| Compound | Symmetry | Case | Method | Remark | Result | experimental value |
|---|---|---|---|---|---|---|
| Pd7Se2 | P21/c | (10-4) surface | r2SCAN | - | work function Φ 5.0 eV | - |
| trigonal In<sub>6</sub>Cu<sub>2</sub>Ni | P-3m1 | slab: large | r2SCAN | +0.49 eV on another face | r2SCAN adsorption energy difference (COOH minus HCOO) 0.92 eV | - |
| orthorhombic HfCuRbS<sub>3</sub> | Cmcm | - | HSE06 | - | computed energy gap 1.7 eV | band gap = 1.7 eV (powder, diffuse reflectance) |
| tetragonal MoVHf<sub>2</sub>Si<sub>2</sub> | P-4m2 | - | r2SCAN | - | volume per atom 16 Å3/atom | - |
| Te3S2O15 | C2/c | - | r²SCAN+D4 | - | ρ 4.79 g/cm3; formation energy with respect to competing phases 42 meV/atom | - |
| monoclinic Ni<sub>3</sub>NaO<sub>6</sub> | C2/m | - | r²SCAN+U | the magnetic order is undecided | largest atom-resolved magnetic moment 0.93 μB; μ<sub>0M</sub> 0.10 T; energetic preference for ferromagnetism over the lowest-lying alternative ordering 0.0 meV per magnetic atom | - |
| trigonal V<sub>3</sub>Te<sub>2</sub>Br<sub>4</sub>(0001) | P-3m1 | - | r²SCAN+rVV10 | - | surface energy per unit area 0.1 J/m² | - |
| orthorhombic Al<sub>2</sub>GaP<sub>3</sub> | Cmc2<sub>1</sub> | - | r2SCAN | - | B<sub>0</sub> 89 GPa | - |